Computed values

Q: What does PET-OMat-S (machine-learned potential) give for MgMnCu4Zn2 in P4/mmm (+3% biaxial strain in the (100) plane)?
A: The strain energy is 13.10 meV per atom and the average in-plane normal stress (+ tensile, − compressive) is 4.829 GPa.

Task: estimate the LAK result for SnSeS in No. 127 (remark: doubtful: it includes the strain energy of another functional's geometry).
Answer: formation energy per atom -0.13 eV atom⁻¹

Task: estimate the HSE06 hybrid DFT result for MoIr3Si5 in P3m1.
Answer: density of states N(E) averaged over approximately E_F ± 0.2 eV 0.100 states/eV per atom, Hill-averaged shear modulus G_H 65.52 GPa, VRH-averaged elastic modulus E 178.8 GPa, elastic modulus C11 321.4 GPa, elastic modulus C12 183.0 GPa and elastic modulus C13 151.9 GPa

Task: estimate the DFT (PBEsol) result for Y4PdPtN4 in Cmmm (on the lattice of La4PdPtN4).
Answer: density of states N(E) averaged over approximately E_F ± 0.2 eV 0.100 states/eV per atom

Task: estimate the HSE12 result for the Zr-W compound Zr8W in No. 139.
Answer: density of states N(E) averaged over approximately E_F ± 0.2 eV 1.176 states/eV per atom

Q: What does r2SCAN meta-GGA give for delafossite ScCuO2 in No. 166 (+4.5% biaxial strain in the (11-20) plane)?
A: The CBM effective mass is 0.69 m_e.

Q: What does DFT (PBEsol) give for B2 AgMg in Pm-3m?
A: The V/N is 17.7 Å^3/atom.
Experiment gives it a volume of 17.64 Å³/atom (diffraction).

Task: estimate the DFT (PBEsol) result for the Y-Pt-Pd-Sn compound Y2Pt3PdSn2 in No. 156 (on the lattice of Y2Pt3PdGa2).
Answer: elastic modulus C33 233.8 GPa, elastic modulus C44 70.88 GPa, Poisson's ratio from the Hill-averaged bulk and shear moduli 0.348, speed of sound (longitudinal, polycrystalline) 4.774 km s⁻¹, speed of sound (shear waves, polycrystal) 2.302 km s⁻¹ and Debye temperature from elastic constants 292.7 K

Task: estimate the HSE06 hybrid DFT result for the Mo-Ir-Cu-Al compound MoIrCu2Al2 in No. 42.
Answer: V/N 13.9 Å^3/atom

Q: What does r2SCAN meta-GGA give for the Ca-Pt-Sn compound Ca5Pt2Sn in No. 140 (on the lattice of Sr5Pt2Sn)?
A: The avg. NN distance r_NN is 3.086 Å and the average Ca-site bond length (first coordination sphere) is 3.346 Å.

Q: What does sX-LDA give for ordered GaP0.25As0.25Sb0.5 in No. 38?
A: The threshold energy for strong absorption (10 per micrometer) is 1.751 eV, the spectral reflectance at 589 nm is 38.76 %, the real part of the complex refractive index at 589 nm is 4.108, the optical extinction coefficient at a wavelength of 589 nm is 0.861, the real part of the complex refractive index at 193 nm is 1.129 and the optical extinction coefficient at a wavelength of 193 nm is 2.540.

Q: What does r2SCAN meta-GGA give for ordered Ga0.2Al0.8P0.8As0.2 in No. 160 (+1.2% shear strain between [0001] and [11-20])?
A: The avg. NN distance r_NN is 2.373 Å, the shortest center-to-vertex distance in the Ga coordination polyhedron is 2.369 Å and the distance from Ga to its farthest first-shell neighbor is 2.384 Å.

Task: estimate the HSE06 hybrid DFT result for Nb3WS6 in R3.
Answer: density of states N(E) averaged over approximately E_F ± 0.2 eV 0.426 states/eV per atom

Task: estimate the DFT (PBEsol) result for Ga5Al2P3Sb4 in No. 160 (+1% biaxial strain in the (0001) plane).
Answer: V/N 25.3 Å^3/atom

Q: What does HSE06 hybrid DFT give for the Pd-Al compound Pd7Al in No. 139?
A: The calculated band gap E_g is 0.00 eV.

Task: estimate the BEEF-vdW result for SrPd4O8 in R-3m (+1.5% biaxial strain in the (0001) plane).
Answer: V/N 15.9 Å^3/atom

Q: What does PBEsol+DMFT give for L12 TiPt3 in No. 221?
A: The calculated band gap E_g is 0.00 eV.

Task: estimate the DFT (PBEsol) result for ordered Sn0.2Ge0.8Se0.6Te0.4 in No. 107 (-1% biaxial strain in the (110) plane).
Answer: strain energy 2.301 meV per atom and average in-plane normal stress (+ tensile, − compressive) -1.428 GPa

Q: What does LAK give for the Au-Pb compound Au2Pb3 in No. 194 (+1% biaxial strain in the (0001) plane)?
A: The density of states N(E) averaged over approximately E_F ± 0.2 eV is 0.484 states/eV per atom.

Task: estimate the r2SCAN+D3(BJ) result for Y2OS2 in P4/nmm.
Answer: elastic modulus C11 167.6 GPa, elastic modulus C12 50.69 GPa, elastic modulus C13 43.64 GPa, elastic modulus C33 130.9 GPa and elastic modulus C44 -4.20 GPa

Task: estimate the HSE06+D3 result for thiourea (CH4N2S) phase VI (at 1.5 GPa) (remark: doubtful: the result may have an error that comes from the set-up or the analysis).
Answer: CBM effective mass 1.67 m_e

Q: What does AM05 give for YAuO2 in P63/mmc (+1.5% uniaxial strain along [11-20])?
A: The hole conductivity effective mass (directional harmonic mean) is 0.795 m_e.

Q: What does r2SCAN meta-GGA give for CuHg2TlSe4 (copper mercury thallium selenide) in No. 8?
A: The mass density is 7.411 g/cm3, the avg. NN distance r_NN is 2.549 Å, the cell length a is 15.82 Å, the b lattice parameter is 4.264 Å, the unit cell dimension c is 7.379 Å and the conventional unit-cell parameter β is 117.5 degrees.

Q: What does r2SCAN meta-GGA give for Rb2LiAuH6 (rubidium lithium gold hydride) in No. 139?
A: The CBM effective mass is 0.95 m_e.

Task: estimate the HSE06 hybrid DFT result for NpAu2Ge2 (neptunium gold germanide) in No. 139 (remark: not the ground state).
Answer: calculated band gap E_g 0.00 eV

Task: estimate the v2-sregTM result for Pt9AuSn2 in P4/mmm (+2% biaxial strain in the (001) plane).
Answer: density of states N(E) averaged over approximately E_F ± 0.4 eV 0.809 states/eV per atom

Task: estimate the Stillinger-Weber (force field) result for Cd2ZnSSe2 in No. 36 (+2.4% uniaxial strain along [100], other dimensions held).
Answer: strain energy 4.488 meV per atom and uniaxial normal stress (compression negative) 2.373 GPa

Q: What does LAK give for ordered Mg0.5Zn0.5O in No. 122 (+1.5% biaxial strain in the (001) plane, other dimensions held)?
A: The CBM effective mass is 0.31 m_e.

Task: estimate the r2SCAN meta-GGA result for the Os-Ni compound Os4Ni5 in No. 139.
Answer: bulk modulus B_0 295 GPa

Task: estimate the rev-vdW-DF2 result for BaZnSb2 in P4/nmm (+2.4% biaxial strain in the (001) plane).
Answer: calculated band gap E_g 0.00 eV

Task: estimate the r2SCAN meta-GGA result for Pt10GaPb in Pmmm.
Answer: mass density 19.51 g/cm3, avg. NN distance r_NN 2.759 Å, cell length a 3.937 Å, b lattice parameter 4.014 Å, unit cell dimension c 12.00 Å and Ga-site bond length averaged over the 12 nearest neighbours 2.756 Å

Q: What does PBE0@PBE give for hexagonal lanthanum oxide in No. 164 (+1% uniaxial strain along [11-20])?
A: The calculated direct band gap is 6.564 eV.
Experiment gives La2O3 (C-form, Ia-3) an optical gap of 5.6 eV (film, onset of strong absorption, UV absorption edge).